DFT results

According to DFT-PBE, Pt8In2Bi [P4/mmm] has a volume of 17.9 Å3/atom.
At the DFT-PBEsol level, HfWTi2O8 [Pm, No. 6] (+1% (001) biaxial strain, out-of-plane dimension fixed) (remark: doubtful) shows a D(E) averaged from about 0.4 eV below to about 0.4 eV above E_F of 0.434 states/eV per atom.
According to SevenNet-0+D3(BJ) (machine-learned potential), 3R-MoSSe (+2% (0001) biaxial strain, out-of-plane dimension fixed) has a strain-induced change in total energy of 10.95 meV per atom and a half-trace of the in-plane stress tensor (compression negative) of 4.566 GPa.
According to DFT-PBEsol, Cu3Au-type MnPd3 has a θ_D^el of 353.0 K.
At the PBE+D3 level, InGa3Se4 [P3m1, No. 156] shows a m_e* of 0.09 m_e.
According to DFT-PBE, ScAlN2 [Pmmn] has a volume of 10.1 Å3/atom.
At the DFT-PBE level, B2AsSb [P-4m2, No. 115] (ε_biax = -1% in the (001) plane) shows a min. optical phonon freq. at Γ (imag. as negative) of 155.6 cm^-1.
According to DFT (LDA), BaGeF4 [P4/nmm, No. 129] has a calculated E_g of 3.82 eV.
At the HSE06@PBE level, GeSi3O8 [C2, No. 5] shows a calculated E_g of 6.40 eV.
According to PBE+U, Gd12Co4GaAl [Immm, No. 71] has an enthalpy of formation of -0.20 eV/atom.
At the DFT-PBE level, a two-dimensional (2D) nanosheet of SnBiSbTe4 shows a cell parameter a of 4.412 Å, a mean distance to the closest neighbouring atom of 3.106 Å, a thickness between the outermost atoms of 11.23 Å, a shortest Bi–X distance (X in the first shell) of 3.075 Å and a longest Bi–neighbour distance in the first coordination sphere of 3.293 Å.
At the DFT-PBE level, BaMgTe2O7 [Ama2, No. 40] (uniaxially strained by -1.5% along [100]) (remark: doubtful) shows a directional harmonic mean hole mass ⟨1/m_h*⟩⁻¹ of 1.683 m_e.
At the GW (G0W0@PBE) level, In2PAs [P3m1] shows a calculated direct gap E_g,dir of 0.585 eV.
As measured, Au (Fm-3m) has a volume of 16.88 Å³/atom (293 K, diffraction). According to DFT (r2SCAN), fcc gold has a volume of 17.8 Å3/atom.
According to WC, yttrium oxyselenide [I4/mmm, No. 139] (P = 1.5 GPa) has a calculated direct gap E_g,dir of 2.506 eV.
According to DFT-PBEsol, zinc blende SiGe (ε_biax = +0.8% in the (001) plane) has a strain-induced change in total energy of 1.194 meV per atom and a half-trace of the in-plane stress tensor (compression negative) of 1.177 GPa.
As measured, CoSi2 (Fm-3m) has a melting point of 1326 °C (CaF2 type). At the DFT (r2SCAN) level, fluorite-type CoSi2 [Fm-3m] shows a D(E) averaged from about 0.2 eV below to about 0.2 eV above E_F of 0.321 states/eV per atom, a mean magnitude of the group velocity on the Fermi surface of 7.912 10⁵ m/s and a melting point of 1901 K.
At the DFT-PBEsol level, Ti3WIrCu5 [Amm2, No. 38] shows a volume of 13.4 Å3/atom.
At the DFT-PBE level, a two-dimensional (2D) nanosheet of TiNbS4 shows a mean distance to the closest neighbouring atom of 2.464 Å, a thickness between the outermost atoms of 3.078 Å, a cell parameter a of 3.341 Å, a lattice constant b of 5.805 Å and an average Ti-site bond length (6 nearest neighbors) of 2.462 Å.
At the rev-vdW-DF2 level, CdSn2ZnO4 [Imm2, No. 44] (P = 1.5 GPa) shows a m_e* of 0.78 m_e.
At the DFT-PBEsol level, LiVF3 [R-3, No. 148] (ε_biax = -1.5% in the (0001) plane) shows a cell parameter a of 4.749 Å, a unit-cell edge length c of 15.26 Å, a crystallographic density D_x of 3.838 g/cm³, a mean distance to the closest neighbouring atom of 1.924 Å, a shortest Li–X distance (X in the first shell) of 1.892 Å and a longest Li–neighbour distance in the first coordination sphere of 2.107 Å.
Experimentally, TaAl3 (I4/mmm) at ambient pressure has a volume of 15.75 Å³/atom (293 K, diffraction). At the DFT-PBE level, D022 tantalum trialuminide [I4/mmm, No. 139] (P = 8 GPa) shows a volume of 15.1 Å3/atom.
At the DFT (LDA) level, a two-dimensional (2D) nanosheet of GeSnS2Se2 (uniaxial Δa/a_0 = +2.4% at fixed transverse dimensions, with a the shortest lattice vector) shows a calculated E_g of 0.41 eV.
According to DFT-PBE, GeSi4C4Sn [Imm2] (+1% biaxial strain in the (001) plane) has a D(E) averaged from about 0.2 eV below to about 0.2 eV above E_F of 0.097 states/eV per atom, a strain-induced change in total energy of 2.282 meV per atom and a half-trace of the in-plane stress tensor (compression negative) of 2.841 GPa.